C7H8N2O3S (P-1): calculated and measured properties

Volume. Experiment gives 9.94 Å³/atom (298 K, diffraction). Calculations give 9.34 Å³/atom with r2SCAN+rVV10.